DFT results

Crystal; Symmetry; Case; Theory; Remark; Result; experiment
rhombohedral Hf4VC5; R-3m; -; DFT-PBE; -; E_form -0.86 eV atom⁻¹; -
Hf2GeSiO8; Cmm2; -; DFT-PBE; -; reciprocal of the direction-averaged inverse hole effective mass 2.092 m0; -
trigonal Pt3SSe3Te2; P3m1; +1.5% biaxial strain in the (0001) plane; optB88-vdW; doubtful; density of electronic states g(E) within roughly 0.2 eV on either side of the Fermi level 0.303 states/eV per atom; -
tetragonal FeMnSbO6; P42nm; -; PBE+U; -; E_form -1.82 eV atom⁻¹; -
trigonal ordered Mg0.2Zn0.8O; P3m1; -; PET-OMat-S (machine-learned potential); -; V/N 12.4 Å³/atom; -
trigonal LaYO3; P3m1; +0.75% biaxial strain in the (10-10) plane; DFT-PBE; -; "lattice constant c 6.093 Å; volumetric mass density 5.987 g cm⁻³; average nearest-neighbor distance 2.331 Å; shortest La nearest-neighbour distance 2.347 Å; distance from lanthanum to the furthest atom in its first coordination sphere 2.634 Å; out-of-plane strain ε_⊥ for the (10-10) orientation -0.979 %"; -
monoclinic NaOH; P21/m; -0.8% uniaxial strain along [001]; DFT-PBE; -; "a-axis length 3.438 Å; b-axis length 3.423 Å; lattice constant c 5.918 Å; volumetric mass density 1.987 g cm⁻³; average nearest-neighbor distance 1.425 Å; shortest O nearest-neighbour distance 0.973 Å"; unstrained NaOH (Cmcm): density 2.03 g/cm³
trigonal Mg3As2; -; -; DFT (r2SCAN); without LO-TO splitting; highest optical phonon frequency at Γ 292 cm-1; -
orthorhombic In2GaP3; Imm2; -2.4% uniaxial strain along [001]; DFT (r2SCAN); -; "a-axis length 4.090 Å; b-axis length 12.29 Å; lattice constant c 5.632 Å; volumetric mass density 4.600 g cm⁻³; average nearest-neighbor distance 2.423 Å; shortest Ga nearest-neighbour distance 2.356 Å"; -
rhombohedral Li2TaNbS6; R3; -; DFT-PBEsol; -; calculated direct gap E_g,dir 0.843 eV; -
InS; P63/mmc; started as wurtzite; optB86b-vdW; -; calculated bandgap energy 0.00 eV; InS (Pnnm): band gap 1.9 eV (single crystal, 300 K, optical measurements)
Cs2HfVBr6; P-3m1; -; RPBE; doubtful; V/N 35.4 Å³/atom; -
W2MoS6; -; freestanding sheet, -0.5% biaxial strain in its plane; DFT-PBE; doubtful; reciprocal of the direction-averaged inverse hole effective mass 0.466 m0; -
orthorhombic HgCdSeTe; Pmm2; -1.5% biaxial strain in the (010) plane; PBEsol+D3(BJ); -; V/N 30.0 Å³/atom; -
tetragonal Pb2ZrTiO6; I4mm; -; DFT-PBEsol; -; E_form -2.49 eV atom⁻¹; -
rhombohedral ScAlO3; R32; -2% biaxial strain in the (0001) plane; PET-OMAD-S+D3(BJ) (machine-learned potential); -; V/N 9.6 Å³/atom; unstrained ScAlO3 (Pnma): volume 9.30 Å³/atom (diffraction)
K4ZnPAs; R3m; -; DFT-PBE; -; "a-axis length 5.732 Å; lattice constant c 26.72 Å; volumetric mass density 2.147 g cm⁻³; average nearest-neighbor distance 2.888 Å"; -
monoclinic BaSb2; P21/m; +1.2% uniaxial strain along [001]; DFT-PBEsol; -; "a-axis length 5.162 Å; b-axis length 4.386 Å; lattice constant c 9.260 Å; volumetric mass density 6.161 g cm⁻³; average nearest-neighbor distance 3.116 Å; shortest Sb nearest-neighbour distance 2.905 Å"; -
tetragonal La2FeAlO6; P4/mmm; -; MACE-MPA-0 (machine-learned potential); -; "polycrystalline shear modulus in the Voigt-Reuss-Hill approximation 103.1 GPa; E_VRH 259.4 GPa; stiffness matrix element C11 307.2 GPa; stiffness matrix element C12 111.7 GPa; stiffness matrix element C13 116.7 GPa; stiffness matrix element C33 300.4 GPa"; -
orthorhombic ordered InTe0.5S0.5; Fdd2; -; DFT-PBE; -; "volumetric mass density 5.190 g cm⁻³; average nearest-neighbor distance 2.644 Å; a-axis length 10.60 Å; b-axis length 22.13 Å; lattice constant c 8.496 Å"; -
trigonal TlGaSSe; P3m1; -; PBE+D3(BJ); -; V/N 26.0 Å³/atom; -
trigonal Ga6PAs5; P3m1; +2.4% biaxial strain in the (10-10) plane, other dimensions held; PBE0@PBE; -; calculated bandgap energy 1.50 eV; -
tetragonal MgZn2Te3; P-4m2; +2.25% shear strain between [100] and [001]; DFT-PBEsol; -; calculated bandgap energy 1.42 eV; -
trigonal NbWS3Te; P3m1; -3% biaxial strain in the (0001) plane, other dimensions held; DFT (LDA); -; calculated bandgap energy 0.00 eV; -
Ca2CdGeO5; Pmm2; -; MACE-MPA-0 (machine-learned potential); -; V/N 20.5 Å³/atom; -
Ga3N2Sb; P3m1; +1.5% biaxial strain in the (0001) plane; r²SCAN+rVV10; -; out-of-plane strain ε_⊥ for the (0001) orientation -0.737 %; -
4H-SiC; -; -1% uniaxial strain along [0001]; GFN1-xTB (tight binding); -; "strain energy 1.520 meV atom⁻¹; σ (uniaxial, tension positive) -4.344 GPa"; -
rhombohedral KCoAsO4; R-3; -; DFT (r2SCAN); -; total magnetic moment per atom 0.43 μ_B/atom; saturation moment per atom 0.3143 μB (powder, in a saturating field, 2 K, SQUID magnetisation)
alpha-Si3N4; P31c; -1.5% uniaxial strain along [0001]; HSE06@PBE; -; calculated direct gap E_g,dir 5.993 eV; unstrained Si3N4 (P31c): optical gap 5.6 eV (powder, diffuse reflectance edge)
zinc-blende GaSb; F-43m; -; PET-OMat-S (machine-learned potential); -; V/N 30.0 Å³/atom; -
monoclinic YScTa2O8; P2; +1.5% biaxial strain in the (001) plane; DFT-PBEsol; -; "strain energy 3.932 meV atom⁻¹; mean in-plane stress σ_∥ (positive = tensile) 3.728 GPa"; -
KNi2Hg9; P6/mmm; -; DFT-PBEsol; doubtful: it relaxed to a cell whose proportions differ from the given one's by over 8%; lowest optical phonon frequency at Γ (imaginary shown as negative) 15.30 cm-1; -